{"compound": "Ge5Sn", "space_group": "#10", "method": "PBEsol", "average distance from the Sn site to its 4 nearest neighbors [angstrom]": 2.603}
{"compound": "Ni4AuAgSn4", "space_group": "Pm", "method": "LDA", "V/N [A^3/atom]": 16.1}
{"compound": "spinel Hf3N4", "method": "PBEsol", "electron band mass [m_e]": 0.25}
{"compound": "AgCu2Sn", "space_group": "Fm-3m", "system": "+3% biaxial strain in the (111) plane", "method": "LDA", "density of electronic states g(E) within roughly 0.2 eV on either side of the Fermi level [states/eV per atom]": 0.242, "average electron speed at the Fermi level [10⁵ m/s]": 10.73}
{"compound": "SrTiO3", "space_group": "#194", "system": "+2.4% (0001) biaxial strain", "method": "PBEsol", "electron band mass [m_e]": 0.63, "experimental value": "SrTiO3 (Pm-3m): electron mass = 1.5 mₑ (a cyclotron mass, at a low temperature, by quantum oscillations, on electron-doped single crystals)"}
{"compound": "K2TaNbO6", "space_group": "#25", "method": "SevenNet-l3i5 (machine-learned potential)", "V/N [A^3/atom]": 13.4}
{"compound": "Ge7C", "space_group": "#8", "method": "MACE-MPA-0 (machine-learned potential)", "V/N [A^3/atom]": 20.2}
{"compound": "BaSnHfTiO6", "space_group": "#216", "method": "RPBE", "V/N [A^3/atom]": 13.9}
{"compound": "TiCl2Br2", "space_group": "#65", "method": "LDA", "V/N [A^3/atom]": 32.6}
{"compound": "ordered Mg0.5Zn0.5Te", "space_group": "#156", "system": "+2% (0001) biaxial strain", "method": "PET-OMat-S (machine-learned potential)", "V/N [A^3/atom]": 33.0}
{"compound": "PdCoPt3Ni3", "space_group": "#25", "method": "PBE", "crystallographic density Dx [g/cc]": 14.33, "average nearest-neighbor distance [angstrom]": 2.605, "unit-cell parameter a [angstrom]": 3.761, "lattice constant b [angstrom]": 3.814, "lattice parameter c [angstrom]": 7.485, "average distance from the Pd site to its 12 nearest neighbors [angstrom]": 2.710}
{"compound": "SnGeSi2O8", "space_group": "#35", "method": "WC", "electron band mass [m_e]": 0.30}
{"compound": "L10 TiGa", "space_group": "P4/mmm", "system": "at 3 GPa", "method": "PBE", "V/N [A^3/atom]": 15.4}
{"compound": "Ag2CuSn", "space_group": "P21/m", "system": "-1.5% biaxial strain in the (010) plane", "method": "MACE-MPA-0 (machine-learned potential)", "V/N [A^3/atom]": 17.6}
{"compound": "Hf2ZrTiN4", "space_group": "#12", "system": "+4.5% [001]/[010] shear strain", "method": "PBEsol", "density of electronic states g(E) within roughly 0.2 eV on either side of the Fermi level [states/eV per atom]": 0.354, "ΔE vs. the undeformed cell [meV atom⁻¹]": 12.06, "shear stress τ [GPa]": 7.736}
{"compound": "corundum-type Ga2O3", "system": "-1% axial strain in the [0001] direction", "method": "PBEsol", "unit-cell parameter a [angstrom]": 5.018, "lattice parameter c [angstrom]": 13.32, "crystallographic density Dx [g/cc]": 6.428, "average nearest-neighbor distance [angstrom]": 1.930, "shortest bond length from Ga to its first coordination sphere [angstrom]": 1.930, "longest Ga bond length in the first coordination shell [angstrom]": 2.078, "experimental value": "unstrained Ga2O3 (corundum, R-3c): density = 6.44 g/cm³ (calculated from unit cell); unstrained Ga2O3 (α (corundum), R-3c): a = 4.982, c = 13.433 Å"}
{"compound": "BaSrZr2O6", "space_group": "P4/mmm", "system": "at 12 GPa", "method": "LDA", "remark": "doubtful", "hole effective mass (harmonic mean over directions) [m_e]": 1.127}
{"compound": "KLaZr2O6", "space_group": "#121", "system": "-2.4% (001) biaxial strain", "method": "r2SCAN", "unit-cell parameter a [angstrom]": 5.608, "lattice parameter c [angstrom]": 8.564, "crystallographic density Dx [g/cc]": 5.627, "average nearest-neighbor distance [angstrom]": 2.184, "shortest bond length from Zr to its first coordination sphere [angstrom]": 2.061, "longest Zr bond length in the first coordination shell [angstrom]": 2.141}
{"compound": "Ba2ZrTiO6", "space_group": "P4/mmm", "system": "+3% uniaxial strain along [001]", "method": "PBEsol", "remark": "doubtful", "electron band mass [m_e]": 0.66}
{"compound": "Fe4C", "space_group": "P-43m", "system": "on the lattice of Fe4N", "method": "PBE", "spin polarization P close to the Fermi level [%]": -61.94, "maximum site-projected spin moment [Bohr magnetons]": 2.135}
{"compound": "In3PAs2", "space_group": "#119", "method": "PBEsol", "V/N [A^3/atom]": 27.3}
{"compound": "InNbC2", "space_group": "#186", "method": "MACE-MPA-0 (machine-learned potential)", "V/N [A^3/atom]": 15.8}
{"compound": "Na2PbNP", "space_group": "#123", "method": "PET-OMat-S (machine-learned potential)", "Voigt–Reuss–Hill shear modulus [GPa]": 21.78, "isotropic Young's modulus in the Voigt–Reuss–Hill (VRH) scheme [GPa]": 55.15, "elastic stiffness coefficient c11 [GPa]": 81.66, "elastic stiffness coefficient c12 [GPa]": 3.61, "elastic stiffness coefficient c13 [GPa]": 22.98, "elastic stiffness coefficient c33 [GPa]": 98.34}
{"compound": "GeS", "system": "isolated sheet", "method": "HSE06", "EA [eV]": 2.94}
{"compound": "Ga5AlN6", "space_group": "#8", "method": "GFN1-xTB (tight binding)", "ΘD (elastic) [K]": 459.2}
{"compound": "Ta2O5", "space_group": "#25", "system": "-1% (001) biaxial strain", "method": "r2SCAN", "longest O bond length in the first coordination shell [angstrom]": 2.164, "strain perpendicular to the (001) plane [%]": 0.671}
{"compound": "LuPt4P2", "space_group": "#136", "method": "SevenNet-l3i5 (machine-learned potential)", "enthalpy of formation [eV/atom]": -0.76}
{"compound": "TaZn2", "space_group": "Fd-3m", "system": "-1% uniaxial strain along [111]", "method": "r2SCAN+SOC", "DOS at the Fermi level [states/eV per atom]": 0.383, "ΔE vs. the undeformed cell [meV atom⁻¹]": 1.208, "uniaxial stress (+ tensile, − compressive) [GPa]": -2.702}
{"compound": "CaYb", "space_group": "#59", "system": "-0.75% axial strain in the [100] direction", "method": "PBEsol", "remark": "doubtful", "density of electronic states g(E) within roughly 0.2 eV on either side of the Fermi level [states/eV per atom]": 1.048}
{"compound": "InGa2AlSb4", "space_group": "#25", "system": "(001) biaxial strain, ε∥ = -2.4%, ε⊥ = 0", "method": "PBEsol", "remark": "doubtful", "electron band mass [m_e]": 0.03}
{"compound": "CuBiBr2I2", "space_group": "#10", "system": "under an applied pressure of 1.5 GPa", "method": "r2SCAN+D3(BJ)", "remark": "doubtful", "hole effective mass (harmonic mean over directions) [m_e]": 0.998}
{"compound": "PtAs2", "space_group": "#58", "system": "keeping the NiAs2 lattice", "method": "PBE", "density of electronic states g(E) within roughly 0.2 eV on either side of the Fermi level [states/eV per atom]": 0.109}